First-principles data

rock-salt InSb (space group Fm-3m) by PET-OMat-S (machine-learned potential) → volume 29.0 Å³/atom [lab value: InSb (F-43m): volume = 34.12 Å³/atom (diffraction)]
GaAlSbP (space group P3m1) by PBEsol → volume 24.5 Å³/atom
GeSn5N8 (space group Pm, #6) by PET-OMat-S+D3(BJ) (machine-learned potential) → volume 15.6 Å³/atom
YAl3N4 (space group Cm) by vdW-DF-C09 → volume 12.3 Å³/atom
Bi2Sb2SeTe5 (space group Pm, #6) by r²SCAN+D3(BJ) → volume 33.0 Å³/atom
fluorite-type CoSi2 (space group Fm-3m) by PBE → volume 12.9 Å³/atom [lab value: volume = 12.87 Å³/atom (diffraction)]
Cs6OBr3Cl (space group R-3c, #167) by PBEsol → volume 40.5 Å³/atom
TiS3 (space group P21/m) by CHGNet 0.3.0+D3(BJ) (machine-learned potential) → volume 17.7 Å³/atom [lab value: volume = 18.12 Å³/atom (293 K, diffraction)]
Cu2AgTaS2Te2 (space group P2, #3) by PET-OMat-S (machine-learned potential) → volume 26.0 Å³/atom
Ge2SiC (space group Pmn21, #31) by PET-OMat-S (machine-learned potential) → volume 15.6 Å³/atom
Sn5SSe4 (space group R-3m, #166) by PET-OMAD-S (machine-learned potential) → volume 25.7 Å³/atom
NaAg2In3S6 (space group C2/m) by LDA → volume 19.1 Å³/atom
HfTaZr2Nb4W4 (space group Pmm2) by LDA → volume 18.0 Å³/atom
NiAgIn3 (space group P3m1, #156) by PET-OMat-S (machine-learned potential) → volume 20.6 Å³/atom
AuInSn (space group C2/m, #12) by PET-OMAD-S (machine-learned potential) → volume 23.3 Å³/atom
Tl2AlInSe4 (space group I-42m) by PET-OMAD-S (machine-learned potential) → volume 26.3 Å³/atom